Computed values

MACE-MPA-0 (machine-learned potential) predicts that Mg4HfSiO8 in No. 216 has a bulk modulus B0 of 149 GPa.
AM05 gives TiAs in No. 225 a bulk modulus B0 of 128 GPa.
PBE0@PBE predicts that HfSi2N4 in No. 9 (-3.6% uniaxial strain along [100]) has a theoretical band-gap energy of 3.85 eV.
DFT (r2SCAN) gives Pt2Pd3Ge2Sn3 in No. 156 a density of states N(E) averaged over approximately EF ± 0.2 eV of 0.468 states/eV per atom.
DFT (PBEsol) gives ScNiBi in No. 216 (on the lattice of ScNiSb) a largest single-site spin moment (m_max) of 0.000 μB, an isotropic Poisson ratio (VRH) of 0.276, a polycrystalline longitudinal sound velocity of 4.916 km/s, a shear sound speed (polycrystalline) of 2.736 km/s and an elastic Debye temperature θD of 344.1 K.
DFT (PBEsol) gives GeO2 in No. 20 a mean atomic volume of 16.3 Å³ per atom. In the lab, GeO2 (P42/mnm) shows a volume of 9.26 Å³/atom (diffraction).
DFT (PBE) gives Pb2TiSnO6 in P4/mmm a unit-cell parameter a of 5.706 Å, a c-axis lattice parameter of 4.059 Å, a crystallographic density Dx of 8.506 g/cc and a mean nearest-neighbour (NN) spacing of 2.164 Å.
MACE-MPA-0 (machine-learned potential) gives CdSn2CuO4 in No. 44 (remark: doubtful: it relaxed to a cell whose proportions differ from the given one's by over 8%) a mean atomic volume of 19.9 Å³ per atom.
PET-OMat-S (machine-learned potential) gives Ruddlesden-Popper Sr2HfO4 in I4/mmm a mean atomic volume of 15.5 Å³ per atom.
SevenNet-0 (machine-learned potential) predicts that NiCuAl2 in No. 123 (remark: doubtful: it relaxed to a cell whose proportions differ from the given one's by over 8%) has an elastic stiffness constant C44 of 28.50 GPa, an isotropic Poisson ratio (VRH) of 0.386, a polycrystalline longitudinal sound velocity of 4.977 km/s, a shear sound speed (polycrystalline) of 2.143 km/s and an elastic Debye temperature θD of 308.5 K.
DFT (PBEsol) predicts that Ga3P2N in Cmc21 (+2.4% uniaxial strain along [001]) has a theoretical Eg (direct) of 1.423 eV.
PBE+D3(BJ) gives Se in No. 152 (+3% biaxial strain in the (0001) plane) an electron effective mass m* of 0.15 mₑ.
DFT (PBE) gives PbSi in No. 119 a mean atomic volume of 24.7 Å³ per atom.
MACE-MPA-0 (machine-learned potential) predicts that FePtNi6 in Fm-3m has a polycrystalline longitudinal sound velocity of 5.674 km/s, a shear sound speed (polycrystalline) of 2.991 km/s and an elastic Debye temperature θD of 437.6 K.
SevenNet-l3i5 (machine-learned potential) gives TiWMoAl in No. 216 a lowest zone-centre optic mode frequency (negative when imaginary) of 134.6 cm⁻¹.
DFT (PBE) predicts that BiP3 in No. 166 (at 2 GPa) has a unit-cell parameter a of 7.549 Å, a c-axis lattice parameter of 11.30 Å, a crystallographic density Dx of 5.395 g/cc, a mean nearest-neighbour (NN) spacing of 2.378 Å and a mean bond length between the Bi site and its 6 nearest neighbours of 2.921 Å.
r2SCAN+rVV10 predicts that CdSnGe2O4 in No. 8 (on the lattice of MgSnGe2O4) has a theoretical band-gap energy of 1.24 eV.
rev-vdW-DF2 predicts that FeTe2 in No. 164 (remark: not the ground state) has a net magnetic moment μ of 0.35 μB/atom.
DFT (LDA) predicts that Mo2Ru in No. 225 (at 3 GPa) has a mean atomic volume of 16.8 Å³ per atom.
DFT (r2SCAN) gives Rb2Fe4Zn2O7 in No. 136 a net magnetic moment μ of 0.00 μB/atom.
DFT (PBE) predicts that zinc-blende GaN in F-43m (+0.8% uniaxial strain along [001]) has a crystallographic density Dx of 5.892 g/cc, a mean nearest-neighbour (NN) spacing of 1.972 Å, a d_min(Ga–first shell) of 1.972 Å, a longest Ga bond length in the first coordination shell of 1.972 Å and an avg. transverse strain εT of -0.270 %. Measurements on unstrained GaN (zincblende, F-43m) find a density of 6.095 g/cm³.
vdW-DF2 gives BaSrTiRuO6 in No. 99 (-0.75% biaxial strain in the (110) plane) (remark: doubtful) a net magnetic moment μ of 0.04 μB/atom.
DFT (PBE) gives Cd7SSe2Te4 in No. 8 (+0.8% biaxial strain in the (001) plane) a strain energy per atom of 0.420 meV/atom and a mean in-plane stress (negative in compression) of 0.327 GPa.
DFT (PBEsol) gives trirutile MgTa2O6 (at 8 GPa) a lowest zone-centre optic mode frequency (negative when imaginary) of 41.17 cm⁻¹, an average high-frequency dielectric constant of 5.174, a directionally averaged long-wavelength refractive index of 2.275 and an extraordinary minus ordinary refractive index of 0.109. As measured, MgTa2O6 (P42/mnm) at ambient pressure has a refractive index of 2.07 (in the basal plane, direct focusing in a polarizing microscope).
DFT (PBE) predicts that RbCaInP2 in No. 115 (+1.2% biaxial strain in the (001) plane) has a strain energy per atom of 1.829 meV/atom and a mean in-plane stress (negative in compression) of 0.676 GPa.
SevenNet-l3i5 (machine-learned potential) predicts that FeCrSi2 in P21 (+1.5% uniaxial strain along [100]) has a strain energy per atom of 1.356 meV/atom and a stress along the uniaxial loading direction (positive for tension) of 2.466 GPa.
SevenNet-l3i5 (machine-learned potential) gives BiSbTe3 in No. 71 (remark: without LO-TO splitting) a highest optical phonon frequency at Γ of 122 cm⁻¹. Experimentally, BiSbTe3 (alloy, R-3m) has a highest zone-centre phonon of 155.5 cm⁻¹ (Raman).
PET-MAD-S 1.6 (machine-learned potential) predicts that B1 ZrC (+2.4% biaxial strain in the (110) plane, other dimensions held) has a strain energy per atom of 23.84 meV/atom and a mean in-plane stress (negative in compression) of 11.63 GPa.
DFT (PBEsol) predicts that ordered CoP0.5As0.5 in No. 26 (-2.4% biaxial strain in the (001) plane) has a mean atomic volume of 11.8 Å³ per atom.
DFT (PBEsol) predicts that B3PSb2 in No. 156 (+2% biaxial strain in the (0001) plane, other dimensions held) has a mean nearest-neighbour (NN) spacing of 2.127 Å, a d_min(B–first shell) of 1.943 Å and a longest B bond length in the first coordination shell of 2.292 Å.
GLLB-SC predicts that rock-salt LiCl in Fm-3m (remark: doubtful) has a harmonic average of the effective mass of holes over crystal directions of 1.255 mₑ.
DFT (PBEsol) predicts that AlBN2 in No. 160 (at 2.5 GPa) has a unit-cell parameter a of 2.837 Å, a c-axis lattice parameter of 13.98 Å, a crystallographic density Dx of 3.366 g/cc, a mean nearest-neighbour (NN) spacing of 1.638 Å, a d_min(N–first shell) of 1.516 Å and a longest N bond length in the first coordination shell of 1.875 Å.